Computed values

With PBEsol, we obtain for OZr3 in P-31c, no. 163 (lattice fixed to that of Ti3O) a calculated bandgap of 0.00 eV.
Calculations on PbGeAs2O8 in C2/m with r2SCAN yield a calculated bandgap of 3.78 eV.
With LDA, we obtain for SSe2Sn4Te in P4mm, no. 99 a calculated bandgap of 0.00 eV.
Calculations on As2Ga2Se3Te3 in P2/m, no. 10 with PBEsol yield a calculated bandgap of 0.00 eV.
Calculations on CCr4P3 in C2, no. 5 (under 8 GPa) with optB88-vdW yield a calculated bandgap of 0.00 eV.
With PBEsol, we obtain for NbNi2 in Fd-3m (-0.8% biaxial strain in the (001) plane) a calculated bandgap of 0.00 eV.
With GLLB-SC, we obtain for Cd3Mg3S4Se2 in P3m1, no. 156 (+3% (0001) biaxial strain) a calculated bandgap of 2.79 eV.
Calculations on Mg2SiS4 in P-3m1 (-1% uniaxial strain along [11-20]) with PBE0 yield a calculated bandgap of 4.10 eV.
With HSE06, we obtain for As2GaIn3Sb2 in Pmm2, no. 25 (-1.5% (001) biaxial strain) a calculated bandgap of 0.18 eV.
With HSE06, we obtain for CoLiN in Pmn21, no. 31 (ε_biax = +4.5% in the (010) plane, all other strains zero) a calculated bandgap of 0.00 eV.
Experimentally, unstrained BaTi2O5 (C2) has a band gap of 3.4 eV (single crystal, optical absorption edge). Calculations on BaTi2O5 in Pnma (+1.5% biaxial strain in the (100) plane) with HSE06 yield a calculated bandgap of 4.41 eV.
With PBEsol, we obtain for Ag5MgP in P4/mmm, no. 123 a calculated bandgap of 0.00 eV.
Calculations on Cu2SnSTe2 in P3m1 with r²SCAN-L yield a calculated bandgap of 0.00 eV.
When unstrained Si (diamond cubic, Fd-3m) is measured, the band gap is 1.1 eV. With GW (G0W0 from PBE), we obtain for Si in C2/m, no. 12 (ε_biax = +3.6% in the (010) plane, all other strains zero) a calculated bandgap of 1.13 eV.
Calculations on F4Xe in I4/m, no. 87 with HSE06+D3 yield a calculated bandgap of 5.30 eV.
In experiments on Ba2BiO6Ta (R-3), the band gap is 3.2 eV (film, 40 nm, optical absorption). With HSE06, we obtain for Ba2BiO6Ta in C2/m, no. 12 (+2% axial strain along [100] at fixed cross-section) a calculated bandgap of 3.55 eV.
With optB88-vdW, we obtain for Ag2BaGeS3Se in P21, no. 4 a calculated bandgap of 0.66 eV.
When unstrained InTe (I4/mcm) is measured, the band gap is 0.22 eV (polycrystal, optical absorption). With HSE03, we obtain for InTe in Fm-3m (+2% uniaxial strain along [110], other dimensions held) a calculated bandgap of 0.00 eV.
With HSE06, we obtain for Cs2S2Se in Cmc21, no. 36 a calculated bandgap of 2.23 eV.
As measured, unstrained In0.5Ga0.5P (phase not stated) has a band gap of 1.8 eV. Calculations on ordered In0.5Ga0.5P in P3m1, no. 156 (+1.5% (0001) biaxial strain) with HSE06 yield a calculated bandgap of 1.13 eV.
Calculations on AmI2 in P21/c with HSE06 yield a calculated bandgap of 1.84 eV.
Calculations on AuCd2GaS4 in I-42m, no. 121 with HSE06 yield a calculated bandgap of 1.45 eV.
With HSE06, we obtain for CuF6Y in R-3m, no. 166 a calculated bandgap of 3.09 eV.
With HSE06, we obtain for La2NiO6V in R-3, no. 148 (remark: not the ground state) a calculated bandgap of 2.76 eV.